Calculated properties

Ca1 Mg1 S2 [R-3m, no. 166], In dopant on a Mg site (In(Mg)), 1-in-7 replacement | DFT (PBE) | theoretical largest Eg near the Fermi energy: 1.932 eV | theoretical E_LUMO − E_HOMO: 0.175 eV
Ag3 As2 Ca3 P1 [P-62c, no. 190] | PET-OMat-S (machine-learned potential) | heat of formation: -0.77 eV per atom
tetragonal strontium nickel tungstate(100) surface, 11.2-Å-thick slab | HSE06 hybrid DFT (remark: not the ground state) | net spin moment: 0.20 μB/atom
Ge3 Si1 Sn2(100) surface [Imm2, no. 44], H-capped slab of thickness 8.3 Å | DFT (PBE) | theoretical electronic band gap: 0.49 eV
K3 O8 Ta1 [I-42m, no. 121], neutral K vacancy defect (Vac(K)) (4-fold site), relative to the pure elements, supercell of 24 atoms | r2SCAN meta-GGA | E_form: 4.59 eV
ordered Hf₀.₅Zr₀.₂₅Ti₀.₂₅O₂ [I-4, no. 82], Cu dopant on a Ti site (Cu(Ti)), 1-in-4 replacement | PET-OMat-S (machine-learned potential) | substitution energy E_sub: 9.74 eV
wurtzite aluminum phosphide(11-20) surface [P6₃mc, no. 186], 5.8-Å-thick slab | DFT (PBEsol) | ionization potential: 5.79 eV
ordered InTe₀.₂₅Se₀.₂₅S₀.₅ [Cm, no. 8] | r2SCAN+D4 | electron effective mass: 0.16 m_e
Fe1 P1 Te3, isolated sheet | DFT (PBE) | ionization potential: 4.71 eV
CsKBi2O6 [Fm-3m] | DFT (PBEsol) | S-wave velocity of the polycrystalline material: 3.084 km/s | elastic Debye temperature θD: 405.9 K
D1a WNi₄(110) surface, 4.0-Å-thick slab | vdW-DF | N(E) within ~0.2 eV of EF: 1.202 states/eV per atom
Hf3ZrC3N [Pmmm], neutral C vacancy (next to 6 Hf), 32-atom cell | DFT (PBE) | N(E) within ~0.4 eV of EF: 0.210 states/eV per atom
ditungsten boride (W₂B) [I4/mcm, no. 140], neutral W vacancy defect (Vac(W)), biaxial ε∥ = -2% on (001), 24 atoms/cell | PW91 | N(E) within ~0.4 eV of EF: 0.473 states/eV per atom
Bi1 Cl1 O4 Sc2 [P4/mmm, no. 123] | DFT (PBEsol) | cell length a: 3.890 Å | unit cell dimension c: 9.244 Å
S1 Te1 W1 [P-6m2, no. 187], Sb dopant on a Te site (Sb(Te)), 1-in-8 replacement | PBE+D3(BJ) (remark: doubtful) | substitution energy E_sub: 0.81 eV
Ge1 S4 Sc2(100) surface [I-4m2, no. 119], 5.2-Å-thick slab | HSE06 hybrid DFT | theoretical min. direct gap: 2.638 eV
beta-molybdenum ditelluride, isolated sheet, 3L | PBE+D3(BJ) | N(E) within ~0.2 eV of EF: 0.318 states/eV per atom
β-gallium selenide [P6₃/mmc, no. 194], isolated sheet, 3L | PBEsol+D3 | electron affinity (EA): 3.93 eV [observed: GaSe (phase not stated): electron affinity 3.35 eV]
Ce1 P2 Rh2 [P4/nmm, no. 129] | DFT (PBEsol) | volume: 15.9 Å³ per atom
ordered Ga₀.₅Al₀.₅N(11-20) surface [R3m, no. 160], 6.3-Å-thick slab | PBE0@PBE | electron affinity (EA): 3.07 eV
ordered Sn₀.₂₅Si₀.₅Ge₀.₂₅O₂ [Pm, no. 6] | PBE+D3(BJ) | theoretical electronic band gap: 1.79 eV
HfNbAlC [P-3m1] | DFT (PBE) | N(E) within ~0.4 eV of EF: 0.347 states/eV per atom
Pb1 Se1 Sn4 Te4 [Fmm2, no. 42], Bi dopant on a Te site (Bi(Te)) (site 2 of 4), 1-in-12 replacement | DFT (PBE) | unit cell dimension c: 32.26 Å | doped-site bond distance d_avg, averaged over the 6 nearest neighbours: 3.195 Å | volume change per atom: -0.567 %
alpha-quartz SiO2 [P3221], (0001) surface, 5.4 Å film | HSE06@PBE | theoretical min. direct gap: 5.442 eV [observed: bulk SiO2 (P42/mnm): optical gap 8.75 eV (single crystal, 290 K, optical absorption threshold)]